Computed values

| formula | space group | system | functional | result | experiment |
|---|---|---|---|---|---|
| NbMoCN | R3m | -3% biaxial strain in the (0001) plane | DFT (LDA) | electronic density of states near the Fermi level (within about 0.2 eV) 0.366 states/eV per atom; mean Fermi velocity ⟨vF⟩ 5.449 10⁵ m/s | - |
| L12 FePd3 | No. 221 | (001)-plane biaxial strain: +1.2% | DFT-PBEsol | electronic density of states near the Fermi level (within about 0.2 eV) 0.947 states/eV per atom; mean Fermi velocity ⟨vF⟩ 2.946 10⁵ m/s; spin polarization near EF -47.91 %; max. atomic spin moment ms 3.255 Bohr magnetons; E(ε) − E(0) 2.528 meV per atom; avg. in-plane stress (+ = tension) 2.430 GPa | unstrained FePd3 (Cu3Au type, Pm-3m): ordered moment = 2.73 μB (for Fe, 300 K, neutron diffraction and magnetization) |
| Ti2Si3C5 | No. 160 | - | DFT (LDA) | electronic density of states near the Fermi level (within about 0.2 eV) 0.345 states/eV per atom | - |
| Ni2BaGeSi | No. 107 | - | DFT-r2SCAN | electronic density of states near the Fermi level (within about 0.2 eV) 0.531 states/eV per atom | - |
| Nb2C | P-3m1 | at 6 GPa | DFT-PBEsol | electronic density of states near the Fermi level (within about 0.2 eV) 0.482 states/eV per atom; mean Fermi velocity ⟨vF⟩ 3.064 10⁵ m/s | - |
| AgLa | No. 221 | - | DFT-r2SCAN | electronic density of states near the Fermi level (within about 0.2 eV) 0.844 states/eV per atom; mean Fermi velocity ⟨vF⟩ 5.329 10⁵ m/s; Hill shear modulus 16.89 GPa; E_VRH 45.98 GPa; elastic stiffness coefficient c11 69.80 GPa; elastic stiffness coefficient c12 47.73 GPa | C11 = 60.3 GPa (270 K, elastic constant measurement), C12 = 43.2 GPa (270 K, elastic constant measurement) |
| SrAg4AsBi | No. 160 | with the lattice vectors of SrAg4SbBi | SCAN | electronic density of states near the Fermi level (within about 0.2 eV) 0.149 states/eV per atom | - |
| ReNbS4 | No. 187 | - | DFT (LDA) | electronic density of states near the Fermi level (within about 0.2 eV) 0.753 states/eV per atom | - |